Q: What does LDA give for a neutral hydrogen interstitial in ZrN (P6₃/mmc, no. 194) ((0001) biaxial strain ε = +0.8%, 36-atom cell, Zr-rich limit) (remark: doubtful: it includes the strain energy of another functional's geometry)?
A: The formation energy E_f is 0.22 eV.

Task: estimate the PBE+D3(BJ) result for a neutral selenium self-interstitial in ordered ZrSe₀.₅Te₁.₅ (P3m1, no. 156) (supercell of 24 atoms).
Answer: N(E) within ~0.4 eV of EF 0.437 states/eV per atom

Q: What does rev-vdW-DF2 give for selenium-site phosphorus (next to 3 Ta) in TaWSe₄ (P6̄m2, no. 187) (substitution level 1/16)?
A: The a-axis length is 3.371 angstrom, the c lattice constant is 12.97 angstrom, the average distance from the dopant site to its 3 nearest neighbors is 2.440 angstrom and the per-atom volume change ΔV/V0 is -0.515 %.

Task: estimate the PBE+D3(BJ) result for a neutral tungsten vacancy (site 3 of 3) in NbW₃S₄Se₄ (P3m1, no. 156) (supercell size: 36 atoms, reference: pure elements).
Answer: formation energy E_f 5.31 eV

Task: estimate the TPSS result for pyrite-type IrO₂ (remark: doubtful).
Answer: N(E) within ~0.4 eV of EF 0.615 states/eV per atom

Task: estimate the MACE-MPA-0 (machine-learned potential) result for Li₂AgSn (Fm3̄m, no. 225).
Answer: heat of formation -0.32 eV per atom

Q: What does PBEsol give for Ag substituting for Cu in Ni3Cu3Sn2 (P-6m2) (11.1% Ag)?
A: The N(E) within ~0.4 eV of EF is 0.525 states/eV per atom.

Task: estimate the BLYP result for ordered Ge₀.₅Si₀.₅O₂ (P2₁, no. 4).
Answer: computed energy gap 3.49 eV

Task: estimate the PBEsol result for a (112̄0) slab of ordered In₀.₅Ga₀.₅Bi (P3m1, no. 156) (thickness t = 4.6 Å).
Answer: conduction band minimum below the vacuum level 3.55 eV

Q: What does LDA give for a two-dimensional crystal of SnPt₂S₂TeSe₃?
A: The heat of formation is -0.37 eV per atom.

Task: estimate the r2SCAN result for cadmium-site aluminum in CdCr₂S₄ (I4₁/amd, no. 141) (substitution level 1/4) (remark: doubtful: the moment doesn't fit the electron count, so bands are partly filled on this k-mesh).
Answer: total spin moment ms of the cell 24.89 Bohr magnetons and largest atomic spin magnetic moment 3.169 Bohr magnetons

Task: estimate the LDA (VWN) result for a two-dimensional crystal of Bi₂S₃ (R3̄m, no. 166) (3-layer-thick film).
Answer: computed energy gap 0.65 eV
In experiments on bulk Bi2S3 (orthorhombic, Pnma), the band gap is 1.25 eV.

Task: estimate the PBEsol result for a (110) slab of CoNi₃B₂ (Fmm2, no. 42) (thickness t = 7.3 Å).
Answer: WF 4.63 eV

Task: estimate the PET-OMAD-S (machine-learned potential) result for HfMoN2O2 (C2/m).
Answer: atomic volume 13.7 Å3/atom

Task: estimate the HSE06@PBE result for a (112̄0) slab of ordered Cs₀.₅Na₀.₅Cl (R3̄m, no. 166) (thickness t = 11.1 Å).
Answer: computed minimum vertical band gap 5.417 eV

Task: estimate the PBE result for oxygen-site hydrogen (next to 2 Ca and 2 Hf) in CaHf₂O₅ (Cmcm, no. 63) (substitution level 1/20) (remark: doubtful: it includes the strain energy of another functional's geometry).
Answer: substitutional energy 6.72 eV

Task: estimate the PBEsol result for a (112̄0) slab of Ga₃PAsSb (P3m1, no. 156) (thickness t = 4.1 Å).
Answer: surface energy per unit area 0.49 J/m²

Task: estimate the PBEsol result for ordered Sn₀.₇₅Ge₀.₂₅O₂ (C222, no. 21).
Answer: atomic volume 12.9 Å3/atom

Q: What does PBE give for a (100) slab of IrPdSi₂ (Pmn2₁, no. 31) (thickness t = 5.3 Å) (remark: doubtful: it includes the strain energy of another functional's geometry)?
A: The surface energy per unit area is 1.80 J/m².

Q: What does PET-OMat-S (machine-learned potential) give for ScMn₂ Laves phase?
A: The atomic volume is 14.0 Å3/atom.

Task: estimate the LDA result for tetragonal SrHfO₃ (I4/mcm, no. 140).
Answer: heat of formation -3.97 eV per atom
Measurements on SrHfO3 (monoclinic) find a formation enthalpy of -1783.6 kJ/mol (298 K).

Task: estimate the PBE result for a neutral hydrogen interstitial in rutile-type RhO₂ (supercell of 24 atoms).
Answer: N(E) within ~0.4 eV of EF 0.535 states/eV per atom

Task: estimate the PBE result for a (101̄0) slab of SnO₂ (P3₁21, no. 152) (thickness t = 10.6 Å).
Answer: computed minimum vertical band gap 1.340 eV
In the lab, bulk SnO2 (rutile, P42/mnm) shows a band gap of 3.8 eV (powder, UV-vis-NIR diffuse reflectance).

Task: estimate the HSE06@PBE result for a neutral oxygen vacancy (next to 1 Cd and 3 Zn) in CdZn₂O₃ (P6₃mc, no. 186) (supercell of 36 atoms).
Answer: computed width of the largest electronic gap close to EF 1.234 eV and computed gap between the highest occupied and lowest unoccupied levels 1.234 eV

Task: estimate the PBE result for a (100) slab of Ga₃NAs₂ (Imm2, no. 44) (thickness t = 5.7 Å).
Answer: mean nearest-neighbor separation 2.124 angstrom, height difference between the highest and lowest nuclei in the film 4.500 angstrom and minimum nearest-neighbour distance 1.887 angstrom

Task: estimate the LDA result for thallium-site gallium in TlPb (R3̄m, no. 166) (6.25% Ga doping).
Answer: a-axis length 3.401 angstrom, c lattice constant 16.74 angstrom, average distance from the dopant site to its 12 nearest neighbors 3.353 angstrom and per-atom volume change ΔV/V0 -0.927 %

Task: estimate the PBE+D3(BJ) result for a neutral tungsten-on-titanium antisite defect in WTiS₂Te₂ (P6̄m2, no. 187) (supercell size: 24 atoms, reference: pure elements).
Answer: formation energy E_f 1.81 eV

Task: estimate the PBEsol result for sulfur-site antimony in rocksalt EuS (25% Sb doping).
Answer: N(E) within ~0.4 eV of EF 1.019 states/eV per atom, spin polarization P close to the Fermi level 96.27 %, total spin moment ms of the cell 27 Bohr magnetons and largest atomic spin magnetic moment 6.728 Bohr magnetons

Task: estimate the MACE-MPA-0 (machine-learned potential) result for ordered Ba₀.₅Ca₀.₅Hf₀.₇₅Ti₀.₂₅O₃ (P4̄, no. 81).
Answer: largest normal-mode wavenumber at the simulation cell's Brillouin-zone center 800.2 cm⁻¹ and energy relative to the composition-weighted average of BaCaTi₂O₆ and BaCaHf₂O₆ in their I4̄2m forms 6.860 meV/atom

Q: What does r2SCAN give for ordered NiGe₀.₂₅Si₀.₇₅ (Pm, no. 6)?
A: The N(E) within ~0.4 eV of EF is 0.252 states/eV per atom.

Task: estimate the SevenNet-l3i5 (machine-learned potential) result for Cs3BiSbBr9 (P3m1).
Answer: largest normal-mode wavenumber at the simulation cell's Brillouin-zone center 190.2 cm⁻¹ and energy relative to the composition-weighted average of Cs₃Sb₂Br₉ and Cs₃Bi₂Br₉ in their P3̄m1 forms -0.138 meV/atom

Task: estimate the PET-OMAD-S (machine-learned potential) result for α-WP₂.
Answer: atomic volume 14.5 Å3/atom
In the lab, it shows a volume of 14.60 Å³/atom (diffraction).